* MgIn2Se4 in I-42m, +1.6% (110) biaxial strain, out-of-plane dimension fixed: DFT-r2SCAN strain energy per atom 3.445 meV/atom, avg. in-plane stress (+ = tension) 1.163 GPa
* CaIr2SiPb in I4mm, in the unit cell of CaIr2SiGe: DFT-PBEsol D(E) averaged from about 0.2 eV below to about 0.2 eV above EF 0.270 states/eV per atom
* LiZrRhGe in F-43m: PBEsol+DMFT computed bandgap energy 1.51 eV
* Al2InP3 in P6322, -3.6% biaxial strain in the (10-10) plane: DFT (LDA) D(E) averaged from about 0.4 eV below to about 0.4 eV above EF 0.261 states/eV per atom, strain energy per atom 22.76 meV/atom, avg. in-plane stress (+ = tension) -6.428 GPa
* NaBeAs in P63/mmc: BEEF-vdW formation energy -0.38 eV/atom
* Ca6Se4S in C2: DFT-HSE06 computed bandgap energy 0.89 eV
* Ag2ZnCl4 in I-42m: DFT-r2SCAN low-frequency dielectric constant 6.7
* ScGa2AlN4 in P-4m2, -1% biaxial strain in the (110) plane: DFT-PBEsol computed smallest direct gap 2.534 eV
* ordered Al2CS0.5Se0.5 in I-4: DFT-PBEsol θD^el 589.2 K
* Rb4HCl2Br in P2/m, uniaxial strain ∥ [100]: +0.5%: DFT-PBEsol strain energy per atom 0.042 meV/atom, axial stress under uniaxial loading (tensile positive) 0.078 GPa
* L12 Pd3Sn, +2.4% equibiaxial strain in (001): vdW-DF2 volume per atom 18.7 Å³/atom; vs experiment: unstrained Pd3Sn (Pm-3m): volume = 15.61 Å³/atom (diffraction)
* BaCu2O2 in I41/amd, shear strain of +2.25% between the [001] and [100] directions: DFT-PBEsol lowest Γ-point phonon frequency excluding acoustic modes (imaginary reported as negative) 46.02 cm^-1
* ordered Si0.5Sn0.25Ge0.25 in Cc: DFT-HSE06 d_min(Ge–first shell) 2.413 Å, first-shell Ge bond distance (max.) 2.634 Å
* BeZnS2 in Pmn21: r2SCAN+SOC me* 0.40 m_e
* Zn3Cd2In2S8 in F222, -1.2% equibiaxial strain in (001): DFT-PBEsol strain energy per atom 1.390 meV/atom, avg. in-plane stress (+ = tension) -0.838 GPa
* VW2N3 in P-62c: DFT-r2SCAN volume per atom 9.7 Å³/atom